Comparing methods with experiment: volume

La2NiO4 (P42/ncm). Calculations give 13.55 Å³/atom with r²SCAN, 13.59 Å³/atom with HSE06 and 13.67 Å³/atom with r²SCAN+U. Experiment gives 13.51 Å³/atom (diffraction).

queitite (Pb4Zn2Si3O11(SO4)). Calculations give 14.33 Å³/atom with r²SCAN. In the lab it is 14.39 Å³/atom (diffraction).

Y4GaSbS9 (Aea2). Calculations give 22.1 Å³/atom with r²SCAN. Experiment gives 21.67 Å³/atom (293 K, diffraction).

C15 SrPd2. Calculations give 18.95 Å³/atom with LDA, 20.21 Å³/atom with r²SCAN and 19.6 Å³/atom with GGA-PBEsol. In the lab it is 19.77 Å³/atom (diffraction) and 19.97 Å³/atom (diffraction).

low-temperature LiGaSi2O6 clinopyroxene. Calculations give 10.07 Å³/atom with r²SCAN. In the lab it is 10.05 Å³/atom (200 K, diffraction), 10.03 Å³/atom (125 K, diffraction) and 10.07 Å³/atom (265 K, diffraction).

CaAuIn (Pnma). Calculations give 23.28 Å³/atom with GGA-PBEsol, 23.9 Å³/atom with r²SCAN and 24.58 Å³/atom with GGA-PBE. In the lab it is 23.72 Å³/atom (diffraction).

B2 NbRu (Pm-3m). Calculations give 15.79 Å³/atom with r²SCAN, 15.12 Å³/atom with LDA and 16.15 Å³/atom with RPBE. Measurements give 16.14 Å³/atom (diffraction).

Ba2UO2(PO4)2 (C2/m). Calculations give 15.68 Å³/atom with r²SCAN, 15.89 Å³/atom with HSE06 and 16.32 Å³/atom with GGA-PBE. Experiment gives 15.35 Å³/atom (293 K, diffraction).

ZrSi2 (Cmcm). Calculations give 16.31 Å³/atom with GGA-PBEsol, 16.75 Å³/atom with r²SCAN and 16.8 Å³/atom with GGA-PBE. Experiment gives 16.79 Å³/atom (diffraction) and 16.71 Å³/atom (diffraction).

C6H14N2O10 (P-1). Calculations give 8.198 Å³/atom with r²SCAN+D3(BJ), 8.455 Å³/atom with HSE06+D3(BJ) and 8.334 Å³/atom with rVV10. Experiment gives 8.50 Å³/atom (93 K, diffraction).

CaSnO3 (R-3). Calculations give 13.81 Å³/atom with GGA-PBE, 13.37 Å³/atom with r²SCAN and 13.35 Å³/atom with HSE06. Experiment gives 13.29 Å³/atom (diffraction).

LiBeH3 (Pnma). Calculations give 6.23 Å³/atom with GGA-PBE and 6.17 Å³/atom with r²SCAN. Measurements give 6.30 Å³/atom (diffraction).

BaAl2O4 (P6322). Calculations give 14.35 Å³/atom with LDA, 14.9 Å³/atom with r²SCAN and 14.75 Å³/atom with GGA-PBEsol. Experiment gives 14.82 Å³/atom (diffraction) and 14.88 Å³/atom (diffraction).

C6H4CuN4O2 (P212121). Calculations give 10.63 Å³/atom with r²SCAN+rVV10. Experiment gives 11.33 Å³/atom (294 K, diffraction).

Ti(HPO4)2·H2O (P21/c). Calculations give 9.83 Å³/atom with r²SCAN+rVV10. Experiment gives 10.18 Å³/atom (diffraction).

Rb2Pt(CN)4 (Imma). Calculations give 21.1 Å³/atom with r²SCAN, 20.28 Å³/atom with r²SCAN+rVV10 and 22.15 Å³/atom with HSE06. Measurements give 21.08 Å³/atom (diffraction).